1. TaNbV$_{4}$ (F$\bar{4}$3m, No. 216): r2SCAN atomic volume 15 Å³/atom
2. Ti$_{2}$Sb (P6$_{3}$/mmc, No. 194): SevenNet-0 (machine-learned potential) atomic volume 18 Å³/atom
3. TaAgCu$_{2}$ (I4/mmm, No. 139): EAM (force field) atomic volume 15 Å³/atom
4. Hf$_{2}$Zr$_{2}$RuRh$_{3}$ (Cm, No. 8), SL with (m, n) = (2, 2): r2SCAN atomic volume 18 Å³/atom
5. BaMg2Sb2 (I4/mmm): PBEsol atomic volume 30 Å³/atom; vs observed: BaMg2Sb2 (P-3m1): volume 31.92 Å³/atom (diffraction)
6. Ta$_{5}$Mn (Cmmm, No. 65): PBEsol atomic volume 16 Å³/atom
7. Pb4Cd2Se3S3 (Pmmm), 1 + 1 superlattice: r2SCAN atomic volume 26 Å³/atom
8. NiAgIn$_{4}$ (P4/mbm, No. 127), SL with (m, n) = (2, 2): AM05 atomic volume 20 Å³/atom
9. CaLaGa$_{4}$ (F$\bar{4}$3m, No. 216): r2SCAN atomic volume 21 Å³/atom
10. AlN: HSE06 atomic volume 10 Å³/atom; vs observed: volume 10.43 Å³/atom (diffraction)
11. Ta$_{2}$Te$_{2}$Se$_{3}$S$_{3}$ (C2, No. 5), SL with (m, n) = (2, 2): PET-MAD-S 1.6 (machine-learned potential) atomic volume 24 Å³/atom
12. Cr$_{2}$Co$_{2}$SiGe (P$\bar{3}$m1, No. 164), SL with (m, n) = (4, 4): PBEsol atomic volume 11 Å³/atom
13. CoAlGe (Pnma): PBEsol atomic volume 14 Å³/atom
14. ZrSeS (P2/m, No. 10): rev-vdW-DF2 atomic volume 24 Å³/atom
15. LaZrCo$_{2}$Si$_{2}$ (P$\bar{3}$m1, No. 164): PBEsol atomic volume 17 Å³/atom
16. V2Rh (C2/m): PET-OMAD-S (machine-learned potential) atomic volume 13 Å³/atom
17. Rh2PtTi2Al2 (P21/m), 2 + 2 superlattice: PBEsol atomic volume 15 Å³/atom
18. CrFeCoRu (Pmm2, No. 25), SL with (m, n) = (2, 2): r2SCAN (remark: doubtful) atomic volume 13 Å³/atom
19. PbSnTeSe (Pc, No. 7), SL with (m, n) = (2, 2): r2SCAN atomic volume 33 Å³/atom
20. rock-salt MgSe: r2SCAN atomic volume 20 Å³/atom
21. GaInSeS (P3m1): HSE06+D3 atomic volume 26 Å³/atom
22. CdGeP$_{2}$ (R3m, No. 160): PBEsol atomic volume 23 Å³/atom; vs observed: CdGeP2 (I-42d): volume 22.15 Å³/atom (diffraction)
23. HfTiAs (Cmm2), 2 + 2 superlattice: PET-OMAD-S (machine-learned potential) atomic volume 17 Å³/atom
24. Co2ZnSi (P4/mmm): PBEsol atomic volume 11 Å³/atom